Calculated properties

L10 NiFe in P4/mmm, (110) surface, 7.0 Å film / PBEsol / mean distance to the nearest neighbour 2.431 Å / distance between the film's outermost nuclei 5.216 Å / shortest distance between two atoms 2.420 Å
tetragonal HfZrSi2O8 in I-4, no. 82 / HSE06 / computed widest gap near the Fermi level 6.012 eV / computed gap between filled and empty levels 6.012 eV
Sn3Ge5S4Se4 in Pm, sheet, 1 layer / LDA / electron effective mass 0.29 electron masses
monoclinic BiS2(001) surface in C2/m, no. 12, t_film = 13.2 Å / PBEsol / surface energy 0.21 J/m²
cubic Y3AlF12 in Im-3m, no. 229 / SevenNet-l3i5 (machine-learned potential) (remark: doubtful: the cell and its end members may not have kept one structure) / energy of mixing from YF3 and AlF3 in the Pm-3m structure 68.04 meV/atom
monoclinic CuAl3 in C2/m, no. 12 / PBEsol / density of states within about 0.4 eV of the Fermi level 0.345 states/eV per atom
low quartz (SiO2) / PBEsol+D3 / computed band gap 5.74 eV; vs lab value: band gap 8.9 eV (hexagonal, direct)
α-Fe(001) surface, t_film = 5.6 Å / PBEsol / surface energy 3.05 J/m²; vs lab value: Fe (Im-3m): mean surface energy 2.1 J/m² (generally measured just below the melting point)
tetragonal Sc2Ni2Sn(100) surface in P4/mbm, no. 127, t_film = 10.5 Å / PBEsol / density of states within about 0.2 eV of the Fermi level 0.564 states/eV per atom
AlN, sheet / PBEsol / mean distance to the nearest neighbour 1.803 Å / height between the outermost atoms 0.000 Å / mean distance from Al to its 3 nearest neighbours 1.803 Å
3R-NbSe2, two-dimensional crystal, number of layers: 3 / PBEsol (remark: doubtful: the result may have an error that comes from the set-up or the analysis) / work function 5.62 eV; vs lab value: NbSe2 (P63/mmc): work function 5.9 eV
In3GaSe2S2 in P3m1 / PET-OMat-S+D3(BJ) (machine-learned potential) / volume 26.6 Å³ per atom